## RhCu3 [Pmmm]
r2SCAN results
formation energy: 0.06 eV/atom

## Ag2CuIn [Imm2]
rSCAN results
remark: doubtful: it includes the strain energy of another functional's geometry
formation energy: 0.02 eV/atom

## In2AlPAs2 [Cm]
HSE06 results
formation energy: -0.45 eV/atom

## TiNb2WN4 [P3m1]
rev-vdW-DF2 results
formation energy: -1.24 eV/atom

## Ni2CuAl [P4/mmm]
MACE-MPA-0 (machine-learned potential) results
formation energy: -0.39 eV/atom
experimental value: Ni2CuAl (alloy, Pm-3m): formation enthalpy -155.6 kJ/mol (high-temperature direct reaction calorimetry)

## TaW2Ru [Pm]
PBEsol results
formation energy: 0.01 eV/atom

## FrCsAgInCl6 [F-43m]
r2SCAN+D3(BJ) results
formation energy: -1.73 eV/atom

## TiPt2S2Se4 [P3m1]
r2SCAN+D3(BJ) results
formation energy: -0.77 eV/atom

## InGa5P5Sb [P3m1]
PBEsol results
formation energy: -0.26 eV/atom

## In3Ga2B2P7 [R3m]
N12 results
remark: doubtful: it includes the strain energy of another functional's geometry
formation energy: -0.01 eV/atom

## BaCuSn2Ge [I4mm]
SevenNet-0 (machine-learned potential) results
formation energy: -0.43 eV/atom

## Ca3Sn2PbTe6 [C2/m]
r2SCAN-L results
formation energy: -1.09 eV/atom